Compound; Symmetry; Method; Result; measured
MgCdZn6O8; Cm; SevenNet-0 (machine-learned potential); "shear modulus (VRH average) 36.42 GPa; Young's modulus E in the Hill approximation 99.59 GPa; max. Γ phonon freq. (computed cell) 520.6 cm⁻¹; energy relative to the composition-weighted average of CdZn3O4 and MgZn3O4 in their Cm forms 3.583 meV per atom; Poisson's ratio (Hill) 0.367; polycrystalline longitudinal elastic wave velocity vl 5.730 km/s"; -
Ru2CoAl3; Cmmm; SevenNet-0 (machine-learned potential); "shear modulus (VRH average) 62.59 GPa; Young's modulus E in the Hill approximation 167.3 GPa"; -
gray tin (Sn); -; PET-OMAD-S (machine-learned potential); "shear modulus (VRH average) 18.45 GPa; Young's modulus E in the Hill approximation 48.25 GPa; second-order elastic constant C11 57.78 GPa; second-order elastic constant C12 33.83 GPa; second-order elastic constant C44 24.65 GPa; Poisson's ratio (Hill) 0.308"; "C11 69 GPa (inelastic neutron scattering), C12 29 GPa (diamond), C44 36.2 GPa (semiconducting form); Sn (I41/amd): shear modulus 20 GPa, Young's modulus 55 GPa (298 K); Sn (tetragonal, I41/amd): Poisson's ratio 0.33 (298 K)"
MgZnSn2O6; R3; MACE-MPA-0 (machine-learned potential); "shear modulus (VRH average) 57.74 GPa; Young's modulus E in the Hill approximation 153.2 GPa; max. Γ phonon freq. (computed cell) 595.9 cm⁻¹; energy relative to the composition-weighted average of ZnSnO3 and MgSnO3 in their R-3 forms -1.925 meV per atom"; -
Zr2Si2SeS; P4mm; PET-OMAD-S (machine-learned potential); "shear modulus (VRH average) 75.45 GPa; Young's modulus E in the Hill approximation 186.5 GPa; second-order elastic constant C11 218.3 GPa; second-order elastic constant C12 81.99 GPa; second-order elastic constant C13 75.10 GPa; second-order elastic constant C33 167.5 GPa"; -
Ba4Y2ScInSe10; Cm; PET-MAD-S 1.6 (machine-learned potential); "shear modulus (VRH average) 20.73 GPa; Young's modulus E in the Hill approximation 51.94 GPa; max. Γ phonon freq. (computed cell) 316.6 cm⁻¹; energy relative to the composition-weighted average of Ba2YInSe5 and Ba2YScSe5 in their Cmc21 forms 4.519 meV per atom; Poisson's ratio (Hill) 0.253; polycrystalline longitudinal elastic wave velocity vl 3.482 km/s"; -
Cd3F2Br4; I4/mmm; PET-MAD-S 1.6 (machine-learned potential); "shear modulus (VRH average) 8.57 GPa; Young's modulus E in the Hill approximation 23.52 GPa; second-order elastic constant C11 44.53 GPa; second-order elastic constant C12 22.50 GPa; second-order elastic constant C13 11.78 GPa; second-order elastic constant C33 105.2 GPa"; -
BeSnP2; I-42d; PET-MAD-S 1.6 (machine-learned potential); "shear modulus (VRH average) 48.74 GPa; Young's modulus E in the Hill approximation 119.8 GPa; second-order elastic constant C11 120.2 GPa; second-order elastic constant C12 49.78 GPa; second-order elastic constant C13 51.49 GPa; second-order elastic constant C33 118.7 GPa"; -